{"compound": "ZrNb2VN4", "space_group": "Imm2", "method": "HSE06", "computed bandgap energy [eV]": 0.0}
{"compound": "CdInGaSe2Te2", "space_group": "C2", "method": "B3LYP", "computed bandgap energy [eV]": 2.1}
{"compound": "(100) silver tetrathioarsenate surface", "space_group": "I-42m, no. 121", "system": "5.6 Å film", "method": "r2SCAN", "computed bandgap energy [eV]": 1.8}
{"compound": "(010) Y6P5As surface", "space_group": "C2/m, no. 12", "system": "6.0 Å film", "method": "HSEsol", "computed bandgap energy [eV]": 0.0}
{"compound": "(100) BeAg2SnS4 surface", "space_group": "I-4, no. 82", "system": "14.1 Å film", "method": "LDA", "computed bandgap energy [eV]": 1.3}
{"compound": "Cs3KHf4Te8", "space_group": "R3m, no. 160", "method": "LDA", "computed bandgap energy [eV]": 0.0}
{"compound": "(100) SrCoSi surface", "space_group": "P4/nmm, no. 129", "system": "7.7 Å film", "method": "HSEsol", "computed bandgap energy [eV]": 0.0}
{"compound": "copper germanium selenide", "space_group": "Cmc21, no. 36", "method": "HLE16", "computed bandgap energy [eV]": 0.4, "experiment": "Cu2GeSe3 (Imm2): band gap = 0.78 eV"}
{"compound": "MgBePb2As4", "space_group": "I-4, no. 82", "method": "mBEEF", "remark": "doubtful: the gap is so narrow that the bands may be crossed or inverted", "computed bandgap energy [eV]": 0.1}
{"compound": "Ta3Al", "space_group": "Cmcm", "method": "PBEsol", "computed bandgap energy [eV]": 0.0, "experiment": "Ta3Al (phase not stated): band gap = 0 eV (metallic, no gap)"}
{"compound": "(010) disodium peroxide surface", "space_group": "Immm, no. 71", "system": "19.4 Å film", "method": "HISS", "computed bandgap energy [eV]": 3.8}
{"compound": "RbBeF3", "space_group": "P212121, no. 19", "method": "HSE06", "computed bandgap energy [eV]": 8.9}
{"compound": "AsP3Se6", "space_group": "Cm, no. 8", "method": "HSE06+D3", "computed bandgap energy [eV]": 1.0}
{"compound": "SrLiAgO2", "space_group": "P-4m2, no. 115", "method": "DD-r2SCANH", "computed bandgap energy [eV]": 3.7}
{"compound": "(11-20) NiAgCu4Al2 surface", "space_group": "R3m, no. 160", "system": "4.1 Å film", "method": "HSE06", "computed bandgap energy [eV]": 0.0}
{"compound": "Hg3Zn3Se2S2Te2", "space_group": "Cm, no. 8", "method": "vdW-DF-C09", "remark": "doubtful: the gap is so narrow that the bands may be crossed or inverted", "computed bandgap energy [eV]": 0.1}
{"compound": "(10-10) NbMoSi surface", "space_group": "P-62m, no. 189", "system": "6.0 Å film", "method": "r2SCAN+SOC", "computed bandgap energy [eV]": 0.0}
{"compound": "Sc5HfZn6", "system": "(010)-oriented slab, about 14 Å thick ({110} on the underlying cubic axes)", "method": "PBEsol", "computed bandgap energy [eV]": 0.0}
{"compound": "(10-10) Au2Ag7 surface", "space_group": "P-62m, no. 189", "system": "20.6 Å film", "method": "HSE12s", "computed bandgap energy [eV]": 0.0}
{"compound": "(100) cadmium(II) selenide surface", "space_group": "Pmmn, no. 59", "system": "6.5 Å film", "method": "HSE06", "computed bandgap energy [eV]": 2.3, "experiment": "bulk CdSe (hexagonal, P63mc): band gap = 1.7 eV"}
{"compound": "Au2Ni3Sn2", "space_group": "R-3m", "method": "HSE06", "computed bandgap energy [eV]": 0.0}
{"compound": "AsP", "space_group": "R-3m, no. 166", "system": "two-dimensional crystal, 1 layer", "method": "HSEsol", "computed bandgap energy [eV]": 2.5, "experiment": "bulk AsP (alloy, Cmce): band gap = 0.23 eV (FTIR absorption)"}
{"compound": "(11-20) ordered AlP0.25As0.75 surface", "space_group": "P3m1, no. 156", "system": "6.0 Å film", "method": "HISS", "computed bandgap energy [eV]": 2.0}
{"compound": "ordered YAs0.2Sb0.8", "space_group": "I4/mmm, no. 139", "method": "HSE12", "computed bandgap energy [eV]": 0.0}
{"compound": "KIrF6", "space_group": "R-3m", "system": "(11-20) surface, 3.8 Å film", "method": "LDA", "computed bandgap energy [eV]": 0.0}
{"compound": "(010) Pd4CuSn surface", "space_group": "C2/m, no. 12", "system": "8.6 Å film", "method": "r2SCAN+SOC", "computed bandgap energy [eV]": 0.0}
{"compound": "CdHg2STe2", "space_group": "Imm2, no. 44", "method": "HSE06", "computed bandgap energy [eV]": 0.3}
{"compound": "CaTiIrGa", "space_group": "F-43m, no. 216", "method": "HSE06", "computed bandgap energy [eV]": 1.3}
{"compound": "Ba2Cu2Cr2TeS5", "space_group": "Pm", "method": "r2SCAN", "computed bandgap energy [eV]": 0.5}
{"compound": "ZnO", "space_group": "Pbca", "system": "(100) surface, 8.2 Å film", "method": "r2SCAN+D4", "computed bandgap energy [eV]": 1.7, "experiment": "bulk ZnO (adamantine, P63mc): band gap = 3.3 eV (300 K)"}
{"compound": "AuAg4Zn4", "space_group": "I4/mmm, no. 139", "method": "r2SCAN", "computed bandgap energy [eV]": 0.0}
{"compound": "Sc4Tl3InSe8", "space_group": "R-3m, no. 166", "method": "r2SCANh+SOC", "computed bandgap energy [eV]": 0.9}